Computed values

At the PBE+D3(BJ) level, SSeV (P-6m2) shows a net magnetization of 0.3 Bohr magnetons per atom.

At the revPBE level, NbTaV2O8 (Pm) (+0.5% biaxial strain in the (001) plane) shows a net magnetization of 0.3 Bohr magnetons per atom.

At the DFT-r2SCAN level, CuO4Rb2V (Cmc21) shows a net magnetization of 0.0 Bohr magnetons per atom.

Experiment gives Ni (phase not stated) a saturation moment per atom of 0.62 μB (total moment, spin plus orbital). According to DFT-r2SCAN, hcp nickel (P63/mmc) (ferromagnetic configuration) has a net magnetization of 0.7 Bohr magnetons per atom.

According to PBE+U, Cr6O12Re (R-3) has a net magnetization of 1.0 Bohr magnetons per atom.

At the DFT-PBE level, BiClFe (Pmn21) shows a net magnetization of 0.8 Bohr magnetons per atom.

At the LDA+U level, CuFeLi4O4 (P2/m) shows a net magnetization of 0.5 Bohr magnetons per atom.

According to DFT-PBEsol, a 2D sheet of CrGeTe3 (CGT) (biaxially strained in plane by -2.4%) (remark: doubtful: the k-mesh, or the interpolation on it, may be too coarse) has a net magnetization of 0.6 Bohr magnetons per atom.

When unstrained CoFe (Pm-3m) is measured, the saturation moment per atom is 2.5 μB (0 K). At the DFT-PBE level, CoFe (Cmmm) (+1.5% [100] uniaxial strain) shows a net magnetization of 2.2 Bohr magnetons per atom.

In the lab, MnSe2 (P-3m1) shows a saturation moment per atom of 1.3 μB (monolayer, film, approximate, MBE-grown on GaSe-seeded GaAs). At the LAK level, MnSe2 (manganese diselenide) (Pa-3) shows a net magnetization of 1.7 Bohr magnetons per atom.

At the DFT-PBEsol level, FeMnNi5Pt (Pmmm) shows a net magnetization of 1.2 Bohr magnetons per atom.

At the DFT-PBE level, AgCo (P-6m2) (remark: doubtful) shows a net magnetization of 0.8 Bohr magnetons per atom.

At the revPBE level, NiCu (P-6m2) shows a net magnetization of 0.1 Bohr magnetons per atom.

At the DFT-PBE level, Ni2SnSr2 (C2/c) shows a net magnetization of 0.0 Bohr magnetons per atom.

At the DFT-PBEsol level, Fe6Si6Zr (P6/mmm) (remark: not the ground state) shows a net magnetization of 0.6 Bohr magnetons per atom.

According to DFT-PBEsol, Al3Co2Ni2 (R-3m) (-1.2% biaxial strain parallel to (0001)) (remark: doubtful) has a net magnetization of 0.4 Bohr magnetons per atom.

At the DFT-PBEsol level, Eu2HgIn (Fm-3m) shows a net magnetization of 3.5 Bohr magnetons per atom.

According to optB88-vdW, Fe3Mn (P4/mmm) (+2% biaxial strain parallel to (100)) has a net magnetization of 1.8 Bohr magnetons per atom.

At the DFT-PBEsol level, CoNiO4Pd2 (P2/m) (-1.5% [001] uniaxial strain) shows a net magnetization of 0.1 Bohr magnetons per atom.

At the PBE+D3(BJ) level, N2Se2VW (P4/mmm) shows a net magnetization of 0.2 Bohr magnetons per atom.

At the WC level, AlGaMn2Pb2 (P4mm) (remark: doubtful: the result may owe much to the strain of another method's geometry) shows a net magnetization of 1.0 Bohr magnetons per atom.

According to DFT-PBE, CdFeNiZn (Pmm2) (-1.2% biaxial strain parallel to (001)) has a net magnetization of 0.7 Bohr magnetons per atom.

Experimentally, unstrained CrNb3S6 (hexagonal Nb3CoS6 type, P6322) has a saturation moment per atom of 0.32 μB (single crystal, 2 K, SQUID magnetometry). At the DFT-PBE level, CrNb3S6 (P6322) (+1.5% biaxial strain parallel to (10-10)) shows a net magnetization of 0.3 Bohr magnetons per atom.

According to DFT-PBE, FeGe2Mo2 (Pnnm) has a net magnetization of 0.0 Bohr magnetons per atom.

In the lab, unstrained MnAs (NiAs type, P63/mmc) shows a saturation moment per atom of 1.7 μB (extrapolated to 0 K, magnetization). According to DFT-PBEsol, MnAs (manganese monoarsenide) (Pnma) (-0.5% biaxial strain parallel to (001)) has a net magnetization of 0.8 Bohr magnetons per atom.

According to optB88-vdW, CHf3N3V (Amm2) (ferromagnetic configuration) has a net magnetization of 0.1 Bohr magnetons per atom.

At the DFT-PBE level, Fe2Pd3Ag3 (P4mm) (on the lattice of Fe2Co3Ag3) shows a net magnetization of 0.9 Bohr magnetons per atom.

At the DFT (LDA) level, Ag2MnSi (Fm-3m) shows a net magnetization of 1.0 Bohr magnetons per atom.

According to DFT-PBE, CrS4Ta (P-6m2) (keeping the CrTaSe4 lattice) has a net magnetization of 0.3 Bohr magnetons per atom.

According to DFT-r2SCAN, CdN2O10V2 (Fdd2) has a net magnetization of 0.1 Bohr magnetons per atom.

At the vdW-DF level, CoPtNi2 (R-3m) shows a net magnetization of 0.9 Bohr magnetons per atom.

According to DFT-PBE, Al4CoGa4Gd2 (P4/mmm) has a net magnetization of 1.2 Bohr magnetons per atom.